Calculated properties

Compound	Space group	System	Method	Remark	Result	experimental value
TiYLu2O6	No. 155	-	DFT-LDA	-	net moment 0.10 μB/atom	-
NiPdSi2	No. 4	-	r²SCAN	-	energy of formation -0.28 eV/atom	-
ordered CuGa0.5Al0.5S2	No. 82	-	GGA-PBE	-	energy of formation -0.70 eV/atom	-
SrAgFeO3	No. 10	-	r²SCAN	-	net moment 0.50 μB/atom	-
Hg6Si2O7	No. 12	+0.8% uniaxial strain along [100]	DFT-LDA	-	hole mass (harmonic mean over directions) 0.731 m_e	-
YPd3N2I2	No. 9	-	GGA-PBE	-	density of states within about 0.4 eV of the Fermi level 0.403 states/eV per atom	-
ordered CsI0.5Br0.5	No. 225	-	DFT-LDA	-	lowest optical phonon at the zone centre (negative if imaginary) 59.25 cm⁻¹; mean electronic relative permittivity 3.538	-
VNbO4	No. 51	-3% uniaxial strain along [010]	GGA-PBE	-	lattice constant a 6.104 Å; lattice constant b 3.853 Å; lattice constant c 9.071 Å; density 3.236 g/cm³; mean distance to the nearest neighbour 1.885 Å; shortest distance from V to its first shell of neighbours 1.785 Å	-
dhcp Co	-	-	MS2	doubtful: it includes the strain energy of another functional's geometry	energy relative to the I4/mmm structure 18.69 meV/atom	-
Pb2SnTiO6	R3m	-2% biaxial strain in the (0001) plane	GGA-PBEsol	-	calculated band gap 2.61 eV	-
SnO	No. 31	-	GGA-PBE	-	calculated band gap 1.40 eV	SnO (P4/nmm): band gap = 0.7 eV
WMoSe4	Pmma	+2% biaxial strain in the (100) plane	GGA-PBEsol	-	calculated smallest direct gap 1.159 eV	unstrained WMoSe4 (alloy, P63/mmc): smallest direct gap = 1.56 eV (optical absorption at room temperature)